Simulation summary

formula & symmetry & theory & result & observed \\
\hline
LaPu$_2$O$_6$ & P$\bar{3}$m1 & DFT-r2SCAN & volume per atom 13.6 Å^3/atom & - \\
CsCu$_4$S$_3$(102) surface & P4/mmm & DFT-r2SCAN & surface energy σ 0.24 J/m2 & - \\
MgBeSe2 & I-42d & r2SCAN+rVV10 & calculated bandgap energy 3.17 eV & - \\
CaLa$_2$Se$_4$ & I$\bar{4}$2d & G0W0 from r2SCAN (with r2SCAN's spin-orbit coupling added) & calculated minimum direct band gap (G0W0+SOC) 3.02 eV; calculated G0W0+SOC direct–fundamental gap difference 0.00 eV & - \\
Ba$_3$PbCl$_4$F$_4$ & P4mm & DFT-r2SCAN & volume per atom 22.7 Å^3/atom & - \\
SbAs$_3$Te$_6$(10$\bar{2}$) surface & P2$_1$/m & r2SCAN+rVV10 & surface energy σ 0.19 J/m2 & - \\
Co$_{21}$In$_2$B$_6$(100) surface & Fm$\bar{3}$m & DFT-r2SCAN & electron work function 4.44 eV & - \\
MgPd$_8$Sn$_2$ & Immm & r2SCAN+Gutzwiller & quasiparticle mass renormalisation m*/m$_{DFT}$ within the Gutzwiller approximation (GA) 1.01; Sommerfeld coefficient γ per formula unit in the Gutzwiller approximation 6.5 mJ/(mol K²); single-component local moment m$_{rms}$ of the most magnetic site within the Gutzwiller approximation (GA) 0.56 μ_B & - \\
Ca$_2$PtSi$_2$ & Immm & DFT-r2SCAN & volume per atom 20.2 Å^3/atom & - \\
Ta$_5$Ga$_3$(111) surface & I4/mcm & DFT-r2SCAN & surface energy σ 2.65 J/m2 & - \\
Ag2HgGeTeSe3 & Cm & DFT-r2SCAN & density 6.37 g cm⁻³; E$_{compound}$ − E$_{competing}$ phases 25 meV/atom; cohesive energy of the solid 2.70 eV atom⁻¹ & - \\
Al(SeH)Se & Pca2$_1$ & DFT-r2SCAN & volume per atom 22.9 Å^3/atom & - \\
ScCu$_4$Hg & F$\bar{4}$3m & DFT-r2SCAN & B$_0$ 132 GPa & - \\
ZnBe2Se3 & Cc & DFT-r2SCAN & ΔE$_f$ -0.90 eV atom⁻¹ & - \\
wurtzite LiI & - & DFT-r2SCAN & calculated bandgap energy 5.07 eV & LiI (P63mc): optical gap 6.12 eV (film, exciton spectrum) \\
HfZr$_3$C$_2$ & R$\bar{3}$m & DFT-r2SCAN & ΔE$_f$ -0.72 eV atom⁻¹ & - \\
La$_2$NiGa & P2$_1$/m & DFT-r2SCAN & B$_0$ 57 GPa & - \\
GaOF & Pnma & derived from G0W0 from r2SCAN & calculated E$_g$^dir (G0W0, no excitonic effects) 5.92 eV & - \\
NaCdAs & P4/nmm & the RPA on a second structure type (on r2SCAN's orbitals) & RPA energy difference (half-Heusler minus reference structure) 33 meV/atom & - \\
Ga$_2$O$_3$(201) surface & Cc & DFT-r2SCAN & surface energy σ 0.94 J/m2 & - \\
BaSrTi$_2$O$_6$(001) surface & P4/mmm & r2SCAN+U & surface energy σ 1.12 J/m2 & - \\
MgPuO$_4$ & Cmmm & DFT-r2SCAN & largest site-resolved magnetic moment 1.95 μ_B; magnetization 0.00 T; energy of the lowest non-ferromagnetic order relative to the ferromagnetic state -3 meV per magnetic atom & - \\
WC-type ZrSe(10$\bar{1}$1) surface & - & DFT-r2SCAN & surface energy σ 1.41 J/m2 & - \\
Mg4Mo2O9 & C2/c & r2SCAN+U & density 4.51 g cm⁻³; E$_{compound}$ − E$_{competing}$ phases 41 meV/atom & - \\